hexagonal ReB2 (P63/mmc): theory against experiment

### Debye temperature
| source | value | notes |
|---|---|---|
| LDA | 749 K | calculated |
| revPBE+D3 | 751 K | calculated |
| PBE0 | 765 K | calculated |
| r²SCAN+rVV10 | 753 K | calculated |
| BLYP | 697 K | calculated |
| r²SCAN0 | 776 K | calculated |
| PBE | 727 K | calculated |
| RPBE | 720 K | calculated |
| r2SCAN | 750 K | calculated |
| HSEsol | 774 K | calculated |
| PBEsol | 740 K | calculated |
| HSE06+D3 | 785 K | calculated |
| rev-vdW-DF2 | 727 K | calculated |
| HSE06 | 767 K | calculated |
| measured | 738 K | polycrystal, 300 K, from elastic constants, resonant ultrasound spectroscopy |
| measured | 731 K | hexagonal ReB2 type, 295 K, from elastic constants, resonant ultrasound spectroscopy |

### Shear modulus
| source | value | notes |
|---|---|---|
| LDA | 294 GPa | calculated |
| PBE0 | 301 GPa | calculated |
| HSE06 | 302 GPa | calculated |
| revTPSS | 289 GPa | calculated |
| r²SCAN+rVV10 | 295 GPa | calculated |
| revPBE+D3 | 295 GPa | calculated |
| MS2 | 292 GPa | calculated |
| PBEsol | 285 GPa | calculated |
| PET-OMAD-S (machine-learned potential) | 254.9 GPa | calculated |
| RPBE | 267 GPa | calculated |
| PBE | 273 GPa | calculated |
| rev-vdW-DF2 | 274 GPa | calculated |
| r²SCAN+D3 | 298 GPa | calculated |
| r2SCAN | 291.2 GPa | calculated |
| measured | 276 GPa | polycrystal, 300 K, resonant ultrasound spectroscopy |
| measured | 273 GPa | hexagonal ReB2 type, 295 K, resonant ultrasound spectroscopy |